C2Na2Pd (space group P-3m1) | PBE (remark: doubtful: the cell isn't fully relaxed) | atomic volume 18.7 Å³ per atom
cubic lanthanum scandate | PBE | atomic volume 13.5 Å³ per atom [experimental value: LaScO3 (Pnma): volume 13.31 Å³/atom (diffraction)]
Al3Ga3In2N8 (space group Pm), Pm site ordering, fraction of unlike pairs = 53% | PBEsol | atomic volume 12.0 Å³ per atom
LaNaO6Zr2 (space group Imm2) | PBEsol | atomic volume 13.4 Å³ per atom
Mg14AlGa (space group P-6m2) | PBE | atomic volume 21.9 Å³ per atom
N7NbZr6 (space group R-3m), -1% equibiaxial strain in (0001) | MACE-MPA-0 (machine-learned potential) | atomic volume 11.9 Å³ per atom
zinc-blende aluminum phosphide, +0.8% equibiaxial strain in (110) | PBE | atomic volume 21.1 Å³ per atom
TeSO6 (space group R-3), at 4.5 GPa | TPSS | atomic volume 9.5 Å³ per atom
CuInO (space group Aem2), -1.5% uniaxial strain parallel to [100] | MACE-MPA-0 (machine-learned potential) | atomic volume 17.4 Å³ per atom
C2HgPbTi4 (space group P-6m2), -1% equibiaxial strain in (11-20) | MACE-MPA-0 (machine-learned potential) | atomic volume 15.2 Å³ per atom
C8HfSi7 (space group P3m1) | LDA | atomic volume 10.8 Å³ per atom
AlAsGaN (space group P3m1) | SCAN | atomic volume 16.5 Å³ per atom
Fe2MnPt9 (space group P4/mmm) | MACE-MPA-0 (machine-learned potential) | atomic volume 15.1 Å³ per atom
calcium metavanadate (CaV2O6) (space group C2/m), under an applied pressure of 1.5 GPa | PET-OMat-S (machine-learned potential) | atomic volume 14.4 Å³ per atom
InN4V3 (space group Pm-3m) | r2SCAN (remark: not the ground state; doubtful) | atomic volume 10.1 Å³ per atom
MnNi4O8Zn3 (space group C2/m) | PBE+U | atomic volume 9.9 Å³ per atom
Al2LaLuO6 (space group P4/mmm), under an applied pressure of 10 GPa | PBEsol | atomic volume 9.8 Å³ per atom
MgO3Zn2 (space group P3m1), +1.5% equibiaxial strain in (10-10) | rigid-ion Morse (force field) | atomic volume 11.9 Å³ per atom
C4PtSnTa4 (space group P3m1) | r2SCAN | atomic volume 15.8 Å³ per atom
Ti2CdP2 (space group P4mm), at 10 GPa | PBEsol | atomic volume 18.2 Å³ per atom
NiAs-type chromium monotelluride | PBE | atomic volume 23.0 Å³ per atom [experimental value: volume 21.31 Å³/atom (diffraction)]
Ge5Si3 (space group Cm), -1% uniaxial strain parallel to [010] | SevenNet-0 (machine-learned potential) | atomic volume 22.3 Å³ per atom
BrClK2 (space group P4/mmm) | PBEsol | atomic volume 28.1 Å³ per atom
CdTe5Zn4 (space group I-4m2), +0.5% uniaxial strain parallel to [001] | LDA | atomic volume 28.3 Å³ per atom